Computed values

- Al₂InGaTeSe₃ in Cm, 2D slab, 1-layer: optB88-vdW computed Eg^dir 1.862 eV
- Al₂AsBi(112̄0) in P3m1, film thickness 6.4 Å: PBE computed Eg^dir 0.582 eV
- ordered WS₁.₅Se₀.₅ in Cm, 2D slab, 1-layer: r2SCAN+rVV10 computed Eg^dir 1.957 eV
- GeS(112̄0) in R3m, film thickness 15.0 Å: HSEsol (remark: doubtful: the cells may differ in a second way, such as a distortion that only some of them made, so their differences needn't come from the stated change) computed Eg^dir 1.120 eV; vs measured: bulk GeS (Pnma): smallest direct gap = 1.6 eV (single crystal, room-temperature absorption)
- Ga2TeSe in R3m, sheet, 3 layers: HSE06@PBE computed Eg^dir 1.216 eV; vs measured: GaTe0.5Se0.5 (alloy, monoclinic, C2/m): band gap = 1.8 eV (nanostructure, photoluminescence)
- ordered CdS₀.₅Se₀.₅(100) in P4/nmm, film thickness 8.0 Å: LDA computed Eg^dir 0.632 eV
- ordered Sn₀.₅Ge₀.₅O₂ in P4̄2₁m: PBE0@PBE computed Eg^dir 3.115 eV
- BaSrF2I2 in P21/m, (010) surface, 4.6 Å film: HSE06@PBE computed Eg^dir 5.468 eV
- GaS in P6₃mc, 2D slab, 2L: LDA computed Eg^dir 2.166 eV; vs measured: bulk GaS (hexagonal, P63/mmc): smallest direct gap = 3.05 eV
- ordered In₀.₅Ga₀.₅N(112̄0) in P3m1, film thickness 6.7 Å: PBEsol computed Eg^dir 0.963 eV; vs measured: In0.5Ga0.5N (alloy, wurtzite, P63mc): band gap = 1.75 eV (film, 295 K, optical absorption)
- Sc₂TiSiO₇(010) in Cm, film thickness 8.7 Å: PW91 computed Eg^dir 3.905 eV
- thortveitite-type Mg₂As₂O₇(110), film thickness 10.3 Å: HSE06@PBE (remark: doubtful: the cells may differ in a second way, such as a distortion that only some of them made, so their differences needn't come from the stated change) computed Eg^dir 5.099 eV
- SnSSe in Cm, 2D slab, 1-layer: PBE+D3(BJ) computed Eg^dir 0.893 eV
- tetragonal HfO₂(101), film thickness 11.9 Å: HSE06@PBE computed Eg^dir 6.109 eV; vs measured: bulk HfO2 (monoclinic, P21/c): smallest direct gap = 5.61 eV (powder, 300 K, diffuse reflectance)
- BiSb₃Se₄Te₂ in Pm, 2D slab, 2L: HSE06 computed Eg^dir 0.848 eV
- wurtzite MgSe in P63mc, (11-20) surface, 10.5 Å film: HSE06@PBE computed Eg^dir 3.745 eV; vs measured: bulk MgSe (zincblende, F-43m): band gap = 4.0 eV
- h-BN-type MgO(0001), film thickness 10.6 Å: PBE computed Eg^dir 3.436 eV; vs measured: bulk MgO (Fm-3m): band gap = 7.8 eV
- wurtzite AlSb(112̄0), film thickness 13.1 Å: HSE06@PBE computed Eg^dir 1.720 eV; vs measured: bulk AlSb (phase not stated): smallest direct gap = 2.3 eV (298 K, at zone centre)
- SnSe2 in P6222: r2SCAN+D3(BJ) computed Eg^dir 0.482 eV; vs measured: SnSe2 (P-3m1): smallest direct gap = 1.62 eV (optical measurement)
- WMoS₃Se in Pm, 2D slab, 1-layer: HSE06@PBE computed Eg^dir 2.343 eV
- rock-salt NaCl in Fm-3m, (110) surface, 10.0 Å film: HSE06@PBE computed Eg^dir 5.522 eV; vs measured: bulk NaCl (Fm-3m): band gap = 9.0 eV
- GeBiSbTe4 in R3m, sheet, 1 layer: HSEsol computed Eg^dir 1.268 eV; vs measured: bulk GeBiSbTe4 (trigonal, R-3m): band gap = 0.2 eV
- Na₂SO₄-V: LDA computed Eg^dir 5.290 eV
- B₃NP₂(100) in Imm2, film thickness 9.0 Å: PBEsol computed Eg^dir 1.388 eV
- beta-Si₃N₄(0001), film thickness 7.3 Å: PBE0@PBE computed Eg^dir 4.089 eV; vs measured: bulk Si3N4 (γ, spinel, Fd-3m): band gap = 5.05 eV
- GaAl₂As₃(100) in I4̄m2, film thickness 6.0 Å: r2SCAN+D3(BJ) computed Eg^dir 0.891 eV
- NaAgCo2O4 in C2/m, (010) surface, 7.2 Å film: r2SCAN computed Eg^dir 0.372 eV
- Mg₃SSe₂(112̄0) in P3m1, film thickness 6.2 Å: rSCAN computed Eg^dir 3.236 eV
- ordered Mg₀.₅Cd₀.₅Cl₂ in P2/c, 2D slab, 1-layer: PBE0@PBE computed Eg^dir 6.496 eV
- BiSbSe2Te in R3m, sheet, 2 layers: HSE06 computed Eg^dir 0.960 eV; vs measured: bulk BiSbSe2Te (alloy, R-3m): band gap = 0.26 eV (5 K, onset of infrared transmittance)
- Ba3GaN3, (0001) film, about 8 Å thick (on the ordered crystal's own axes), with Al for the outermost Ga: PW91 computed Eg^dir 0.793 eV
- 3R-MoSe₂ in R3m: optB86b-vdW computed Eg^dir 1.543 eV; vs measured: MoSe2 (2H, P63/mmc): smallest direct gap = 1.6 eV